Compound, Space group, System, experiment, Functional, Remark, Computed band gap [eV]
MgPbSnTe3, P3m1, -3% uniaxial strain along [0001], -, rMGGAC, "doubtful: the run may have ended in a false, metastable or unconverged electronic or spin state", 0.5
Bi2Se2Te, R3m, -, "Bi2Se2Te (alloy, R-3m): band gap = 0.25 eV (ARPES at 10-80 K)", SCAN, -, 0.5
AlTa2W5, Pm, -, -, DFT (PBEsol), -, 0.0
MoReTe4, P-6m2, -, -, r2SCAN+rVV10, -, 0.0